Simulation summary

We ran r2SCAN+rVV10 on B2 TlCl (remark: of the electrons alone, at long wavelengths) and found that its refractive index is 2.27 and its birefringence is 0.000. Experimentally, it has a refractive index of 2.193 (single crystal).
We ran optB86b-vdW on CePt (Cmcm) and found that its formation energy is -1.04 eV per atom. In experiments on CePt (Cmcm), the formation enthalpy is -207.6 kJ/mol (298 K, high temperature calorimetry).
When Ba2GdInSe5 (Cmc21) is calculated with HSEsol, the formation energy is -1.86 eV per atom.
We ran r2SCANh on orthorhombic PdSe₂ and found that its computed least direct gap is 1.57 eV.
When hexagonal close-packed Y is calculated with BEEF-vdW, the volume is 32.8 Å³ per atom. Measurements on it find a volume of 33.18 Å³/atom (diffraction).
When ZrCl4 (P2/c) is calculated with r2SCAN+D3, the volume is 27.6 Å³ per atom. When ZrCl4 (P2/c) is measured, the volume is 27.82 Å³/atom (diffraction).
We ran DFT (PBE) on CsCl-type TlI (Pm-3m) and found that its formation energy is -0.63 eV per atom. In the lab, TlI (Cmcm) shows a formation enthalpy of -31.1 kcal/mol (298 K).
When half-Heusler SnPtMn (F-43m) is calculated with AM05, the formation energy is -0.24 eV per atom.
We ran hybrid DFT (HSE06) on alpha-GeSe and found that its volume is 24.1 Å³ per atom. In experiments on GeSe (Pnma), the volume is 22.91 Å³/atom (diffraction).
When CuSr₂O₂Cl₂ (I4/mmm) (on the r2SCAN structure) is calculated with r2SCAN with independent particles and G0W0's gap, at long wavelengths, the refractive index is 2.12 and the birefringence is 0.368.
When perovskite ScPrO₃ is calculated with DFT (r2SCAN), the lattice constant a is 5.812 Å, the lattice constant b is 8.054 Å and the lattice constant c is 5.618 Å. Experiment gives ScPrO3 (Pnma) a = 5.78, b = 8.025, c = 5.608 Å (298 K, diffraction, on the paper's own axes).
When elpasolite BiNaCs₂Cl₆ is calculated with PBE0, the lattice constant a is 10.974 Å. In the lab, it shows a = 10.839 Å (cubic double perovskite, single crystal, 300 K, X-ray diffraction).
When perovskite MgNaF₃ (Pnma) is calculated with optB88-vdW, the elastic constant C33 is 120 GPa, the elastic constant C44 is 39.6 GPa and the elastic constant C66 is 45.3 GPa.
When ZnGdCsTe₃ (Cmcm) is calculated with DFT (r2SCAN), the formation energy is -1.31 eV per atom.
We ran LAK on AlB2-type ThSi₂ and found that its volume is 20.7 Å³ per atom. Experimentally, it has a volume of 20.38 Å³/atom (diffraction).
When cubic Laves phase Mo₂Zr is calculated with DFT (r2SCAN), the net magnetic moment is 0.00 μB per atom.
We ran hybrid DFT (HSE06) on spinel Cr₂HgS₄ and found that its highest phonon at Γ with LO-TO splitting is 387 cm⁻¹.
When olivine ZnTm₂S₄ (on the r2SCAN structure) is calculated with CAM-B3LYP (remark: 4f levels left out), the computed band gap is 6.17 eV. When it is measured, the band gap is 3.6 eV (olivine type).
When SrB₄O₇ (Pmn2₁) is calculated with PET-MAD (a learned potential that was trained on r2SCAN), at its own relaxed structure and not DFT's, the formation energy is -2.84 eV per atom. Experimentally, it has a formation enthalpy of -3332.6 kJ/mol (orthorhombic, 298 K).
When chalcopyrite InLiTe₂ (on the r2SCAN+rVV10 structure) is calculated with G0W0 from PBE, the computed band gap is 2.49 eV. When it is measured, the band gap is 1.46 eV (chalcopyrite).
When Eu (Im-3m) is calculated with r2SCAN0, the isotropic shear modulus is 11.1 GPa, the isotropic Young's modulus is 26.0 GPa and the isotropic Poisson's ratio is 0.175. In the lab, Eu (bcc, Im-3m) shows a shear modulus of 7.9 GPa (300 K), a Young's modulus of 18.2 GPa and a Poisson's ratio of 0.167.
We ran r2SCAN+rVV10 on D024 Pd₃Zr and found that its cohesive energy is 5.68 eV per atom.
When fcc Pb is calculated with DFT (r2SCAN), the lattice constant a is 4.995 Å. As measured, it has a = 4.95 Å (fcc (A1), 293 K, 99.99% purity, X-ray diffraction).
We ran BLYP on zinc-blende AlAs and found that its lattice constant a is 5.796 Å. In experiments on it, a = 5.661 Å (zincblende, 298 K).
We ran PBE0 on Ti₄BaO₉ (Pmmn) and found that its volume is 12.4 Å³ per atom.
We ran hybrid DFT (HSE06) on L12 Pd3Sn (Pm-3m) and found that its lattice constant a is 3.997 Å. As measured, it has a = 3.978 Å (ordered Cu3Au type).
We ran rev-vdW-DF2 on jeppeite (Ti₆K₂O₁₃) and found that its lattice constant a is 15.620 Å, its lattice constant b is 3.796 Å, its lattice constant c is 9.160 Å and its cell angle β is 99.73 degrees.
When CoP₃ (Im-3) is calculated with r2SCAN+D3, the bulk modulus is 164 GPa. Measurements on it find a bulk modulus of 152 GPa (skutterudite).
When SrFe2As2 (I4/mmm) is calculated with r2SCANh, the formation energy is -0.69 eV per atom.
We ran DFT (PBEsol) on spinel Co₂ZnO₄ and found that its lattice constant a is 8.044 Å. In experiments on it, a = 8.047 Å (spinel).
When beta-MoMgO₄ is calculated with BLYP, the lattice constant a is 10.482 Å, the lattice constant b is 9.503 Å, the lattice constant c is 7.133 Å and the cell angle β is 106.23 degrees.
When RbCaF3 (Pm-3m) is calculated with r2SCAN+rVV10, the volume is 17.3 Å³ per atom. When it is measured, the volume is 17.56 Å³/atom (diffraction).